Q: What does HISS give for As<sub>N</sub> (site 1 of 5) in Ga<sub>8</sub>N<sub>5</sub>P<sub>3</sub> [P3m1] (1 in 15)?
A: The calculated widest DOS gap near the Fermi level E<sub>F</sub> is 0.222 eV and the calculated E<sub>gap</sub> (HOMO-LUMO) is 0.222 eV.

Task: estimate the HSE06 result for V<sub>Te</sub>[0] (site 4 of 4) in Mg<sub>2</sub>Zn<sub>5</sub>Te<sub>7</sub> [Imm2] (28-atom cell).
Answer: calculated widest DOS gap near the Fermi level E<sub>F</sub> 2.249 eV and calculated E<sub>gap</sub> (HOMO-LUMO) 2.249 eV

Q: What does HSE06 give for Au<sub>Zn</sub> in AgZn<sub>2</sub>AlS<sub>4</sub> [I-42m] (1 in 8)?
A: The calculated widest DOS gap near the Fermi level E<sub>F</sub> is 2.075 eV, the calculated E<sub>gap</sub> (HOMO-LUMO) is 0.556 eV, the total spin magnetic moment of the cell is 1 Bohr magnetons and the max. atomic spin moment m<sub>s</sub> is 0.277 Bohr magnetons.

Task: estimate the HSE06 result for P<sub>2</sub>WO<sub>8</sub> [P-1].
Answer: calculated widest DOS gap near the Fermi level E<sub>F</sub> 3.619 eV and calculated E<sub>gap</sub> (HOMO-LUMO) 3.619 eV

Task: estimate the PBEsol result for Lu substituting for Ta (site 1 of 2) in BiTaO4 [P-1] (1 in 4).
Answer: calculated widest DOS gap near the Fermi level E<sub>F</sub> 2.349 eV and calculated E<sub>gap</sub> (HOMO-LUMO) 0.595 eV
Experiment gives undoped BiTaO4 (P-1) a band gap of 3.06 eV (powder, UV-vis diffuse reflectance).

Q: What does HSE06 give for Te<sub>Mg</sub> (site 2 of 2) in Mg<sub>3</sub>V<sub>2</sub>O<sub>8</sub> [Cmce] (1 in 6) (remark: doubtful)?
A: The calculated widest DOS gap near the Fermi level E<sub>F</sub> is 1.250 eV.
Measurements on undoped Mg3V2O8 (Cmce) find an optical gap of 3.85 eV (fundamental absorption boundary, optical absorption).

Task: estimate the HSE06+D3(BJ) result for V<sub>Ga</sub>[0] (site 1 of 8) in ordered GaSe<sub>0.375</sub>S<sub>0.625</sub> [P1] (32-atom cell).
Answer: calculated widest DOS gap near the Fermi level E<sub>F</sub> 1.309 eV, calculated E<sub>gap</sub> (HOMO-LUMO) 0.000 eV and max. atomic spin moment m<sub>s</sub> 0.112 Bohr magnetons

Q: What does LC-ωPBE give for Co<sub>Si</sub> (site 3 of 7) in Ge<sub>5</sub>Si<sub>7</sub> [Pmm2] (1 in 28) (remark: doubtful: the cell isn't fully relaxed)?
A: The calculated widest DOS gap near the Fermi level E<sub>F</sub> is 0.513 eV, the calculated E<sub>gap</sub> (HOMO-LUMO) is 0.000 eV, the total spin magnetic moment of the cell is 1 Bohr magnetons and the max. atomic spin moment m<sub>s</sub> is 1.865 Bohr magnetons.

Task: estimate the DSH result for Cu substituting for Li in LiYW2O8 [P2/c] (1 in 4).
Answer: calculated widest DOS gap near the Fermi level E<sub>F</sub> 4.134 eV and calculated E<sub>gap</sub> (HOMO-LUMO) 4.134 eV

Q: What does r2SCAN+D3(BJ) give for P<sub>S</sub> (site 2 of 3) in ordered GeS<sub>1.5</sub>Se<sub>0.5</sub> [Cm] (8.33% P)?
A: The calculated widest DOS gap near the Fermi level E<sub>F</sub> is 1.118 eV and the calculated E<sub>gap</sub> (HOMO-LUMO) is 1.118 eV.

Task: estimate the HSE06 result for Pb<sub>6</sub>SnS<sub>3</sub>Se<sub>4</sub> [P1].
Answer: calculated widest DOS gap near the Fermi level E<sub>F</sub> 0.478 eV and calculated E<sub>gap</sub> (HOMO-LUMO) 0.478 eV

Q: What does HSE06 give for a neutral Ge vacancy in AgBGeO4 [I-4] (28-atom cell)?
A: The calculated widest DOS gap near the Fermi level E<sub>F</sub> is 1.979 eV, the calculated E<sub>gap</sub> (HOMO-LUMO) is 1.311 eV, the total spin magnetic moment of the cell is 4 Bohr magnetons and the max. atomic spin moment m<sub>s</sub> is 0.494 Bohr magnetons.

Q: What does HSE06 give for RbBaRhF<sub>6</sub> [F-43m]?
A: The calculated widest DOS gap near the Fermi level E<sub>F</sub> is 4.721 eV and the calculated E<sub>gap</sub> (HOMO-LUMO) is 4.721 eV.

Task: estimate the HSE06 result for Ge<sub>Sn</sub> in Sn<sub>2</sub>TiO<sub>4</sub> [P4<sub>2</sub>/mbc] (1 in 8).
Answer: calculated widest DOS gap near the Fermi level E<sub>F</sub> 1.933 eV and calculated E<sub>gap</sub> (HOMO-LUMO) 1.933 eV
As measured, undoped Sn2TiO4 (P42/mbc) has a band gap of 1.5 eV (powder, surface photovoltage spectroscopy).

Task: estimate the r2SCAN result for a neutral Li interstitial in CsLaPbF6 [P3] (27-atom cell).
Answer: calculated widest DOS gap near the Fermi level E<sub>F</sub> 3.645 eV and calculated E<sub>gap</sub> (HOMO-LUMO) 0.977 eV

Q: What does r2SCAN give for Cs2OsO2F4 [C2/m]?
A: The calculated widest DOS gap near the Fermi level E<sub>F</sub> is 2.147 eV and the calculated E<sub>gap</sub> (HOMO-LUMO) is 1.649 eV.

Task: estimate the HSE06 result for V<sub>Al</sub>[0] in RbKAlF<sub>5</sub> [Pmmm] (32-atom cell).
Answer: calculated widest DOS gap near the Fermi level E<sub>F</sub> 6.665 eV, calculated E<sub>gap</sub> (HOMO-LUMO) 0.550 eV, total spin magnetic moment of the cell 3 Bohr magnetons and max. atomic spin moment m<sub>s</sub> 0.625 Bohr magnetons

Q: What does PBEsol give for Bi<sub>Sn</sub> in SnGe<sub>5</sub>SeTe<sub>5</sub> [Pm] (1 in 4)?
A: The calculated widest DOS gap near the Fermi level E<sub>F</sub> is 0.370 eV and the calculated E<sub>gap</sub> (HOMO-LUMO) is 0.000 eV.

Q: What does PBEsol give for In2Ga3Al2N7 [Cm]?
A: The calculated widest DOS gap near the Fermi level E<sub>F</sub> is 1.145 eV and the calculated E<sub>gap</sub> (HOMO-LUMO) is 1.145 eV.

Q: What does SCAN+rVV10 give for Bi substituting for Se in PbSe2 [Pa-3] (1 in 16)?
A: The calculated widest DOS gap near the Fermi level E<sub>F</sub> is 0.418 eV and the calculated E<sub>gap</sub> (HOMO-LUMO) is 0.000 eV.

Task: estimate the PBEsol result for a vanadium-on-silver substitution in delafossite AgAlO<sub>2</sub> [R-3m] (1 in 7) (remark: doubtful: the moment doesn't fit the electron count, so bands are partly filled on this k-mesh).
Answer: calculated widest DOS gap near the Fermi level E<sub>F</sub> 0.869 eV and calculated E<sub>gap</sub> (HOMO-LUMO) 0.000 eV
Experimentally, undoped AgAlO2 (3-layer polytype, R-3m) has a band gap of 3.2 eV (powder, diffuse reflectance).

Q: What does HSE06 give for TeSeO<sub>4</sub> [Cc]?
A: The calculated widest DOS gap near the Fermi level E<sub>F</sub> is 4.267 eV and the calculated E<sub>gap</sub> (HOMO-LUMO) is 4.267 eV.

Q: What does DD-RSH-CAM give for Mo<sub>Cr</sub> in SrCrO<sub>4</sub> [I4<sub>1</sub>/a] (1 in 4)?
A: The calculated widest DOS gap near the Fermi level E<sub>F</sub> is 6.076 eV and the calculated E<sub>gap</sub> (HOMO-LUMO) is 6.076 eV.
In experiments on undoped SrCrO4 (P21/c), the band gap is 2.44 eV.

Task: estimate the LDA+SOC result for a vanadium-on-titanium substitution (site 1 of 2) in TiSi<sub>3</sub>C<sub>4</sub> [P3m1] (25% V).
Answer: calculated widest DOS gap near the Fermi level E<sub>F</sub> 0.215 eV and calculated E<sub>gap</sub> (HOMO-LUMO) 0.000 eV

Q: What does DD-RSH-CAM give for stannite Cu2ZnSiS4 [I-42m]?
A: The calculated widest DOS gap near the Fermi level E<sub>F</sub> is 3.179 eV and the calculated E<sub>gap</sub> (HOMO-LUMO) is 3.179 eV.
Measurements on Cu2ZnSiS4 (orthorhombic, wurtzite-derived, Pmn21) find a band gap of 2.94 eV.

Task: estimate the HSE06 result for a neutral Zn vacancy (site 2 of 2) in MnZn2O3 [Cc] (36-atom cell).
Answer: calculated widest DOS gap near the Fermi level E<sub>F</sub> 1.433 eV, calculated E<sub>gap</sub> (HOMO-LUMO) 1.433 eV, total spin magnetic moment of the cell 2 Bohr magnetons and max. atomic spin moment m<sub>s</sub> 4.487 Bohr magnetons

Task: estimate the B1WC result for H<sub>3</sub>Sn<sub>2</sub>PCO<sub>3</sub>Cl<sub>2</sub> [P-1].
Answer: calculated widest DOS gap near the Fermi level E<sub>F</sub> 4.331 eV and calculated E<sub>gap</sub> (HOMO-LUMO) 4.331 eV

Q: What does r2SCAN+rVV10 give for V<sub>Cl</sub>[0] in RbMgCl<sub>3</sub> [Pm-3m] (40-atom cell)?
A: The calculated widest DOS gap near the Fermi level E<sub>F</sub> is 3.791 eV and the calculated E<sub>gap</sub> (HOMO-LUMO) is 0.822 eV.

Task: estimate the HSE06 result for 3R β-CuCNS [R3m].
Answer: calculated widest DOS gap near the Fermi level E<sub>F</sub> 3.545 eV and calculated E<sub>gap</sub> (HOMO-LUMO) 3.545 eV
Experimentally, it has a band gap of 3.6 eV (beta, hexagonal (rhombohedral), powder, UV-visible absorption).

Q: What does HSE06 give for GaAl<sub>2</sub>PSb<sub>2</sub> [Cm]?
A: The calculated widest DOS gap near the Fermi level E<sub>F</sub> is 1.361 eV and the calculated E<sub>gap</sub> (HOMO-LUMO) is 1.361 eV.

Q: What does DD-RSH-CAM give for Li<sub>i</sub>[0] in NaSrAs [F-43m] (24-atom cell)?
A: The calculated widest DOS gap near the Fermi level E<sub>F</sub> is 1.560 eV and the calculated E<sub>gap</sub> (HOMO-LUMO) is 0.000 eV.

Task: estimate the DD-PBE0 result for brownmillerite Ca<sub>2</sub>Al<sub>2</sub>O<sub>5</sub>.
Answer: calculated widest DOS gap near the Fermi level E<sub>F</sub> 6.658 eV and calculated E<sub>gap</sub> (HOMO-LUMO) 6.658 eV